DFT results

According to PBE+D3(BJ), a two-dimensional structure of MnBi2Te4 [R-3m] (2-layer) (remark: not the ground state) has a max. atomic spin moment m_s of 4.250 μ_B. At the LDA level, CsNiCl3 [P63/mmc] shows a max. atomic spin moment m_s of 1.385 μ_B. Experiment gives it an ordered moment of 1.04 μB (for Ni, neutron scattering). According to PBE, substitutional nitrogen on the oxygen site in ceria (CeO2) [Fm-3m] (12.5% N doping) (remark: doubtful) has a max. atomic spin moment m_s of 0.458 μ_B. At the PBE+D3(BJ) level, Sb substituting for Mo in WMoS4 [P-3m1] (1 in 8) shows a max. atomic spin moment m_s of 0.195 μ_B. According to r2SCAN, substitutional titanium on the bismuth site in Li2NbBiO6 [R3] (1 of 4 replaced) has a max. atomic spin moment m_s of 0.086 μ_B. At the PBE level, the (0001) ilmenite-type MnNiO3 surface (t_film = 4.6 Å) (remark: not the ground state; doubtful) shows a max. atomic spin moment m_s of 2.145 μ_B. According to PBE0, a sheet of tolbachite (CuCl2) [C2/m] (1 layer) has a max. atomic spin moment m_s of 0.656 μ_B. According to PBE, a neutral carbon vacancy in 2H-SiC (36-atom supercell) has a max. atomic spin moment m_s of 0.178 μ_B. At the PBE level, the (11-20) KTiS2 surface [R-3m] (t_film = 3.7 Å) shows a max. atomic spin moment m_s of 0.705 μ_B. According to PBE, NaFeF3 [Cmcm] has a max. atomic spin moment m_s of 3.410 μ_B. When NaFeF3 (Pnma) is measured, the ordered moment is 4.25 μB (for Fe, at 2 K, by neutron diffraction, on a powder). At the AM05 level, the (11-20) LiCrSSe surface [R3m] (t_film = 3.6 Å) shows a max. atomic spin moment m_s of 2.612 μ_B. According to PBE, lithium niobate-type TiFeO3 has a max. atomic spin moment m_s of 3.429 μ_B. As measured, TiFeO3 (R-3) has an ordered moment of 4 μB (for Fe, approximate, neutron diffraction). At the PBEsol level, the (10-10) CoCu surface [P63/mmc] (t_film = 6.4 Å) shows a max. atomic spin moment m_s of 1.679 μ_B. According to PBE, the neutral cobalt self-interstitial in V2CoNiSi2 [P-4m2] (24-atom supercell) has a max. atomic spin moment m_s of 0.983 μ_B. According to rVV10, a two-dimensional structure of MnPS3 [C2/m] (2-layer) (remark: not the ground state) has a max. atomic spin moment m_s of 4.261 μ_B. According to WC, the (100) surface of TiBrCl [P4/nmm] (11.0 Å film) has a max. atomic spin moment m_s of 2.231 μ_B.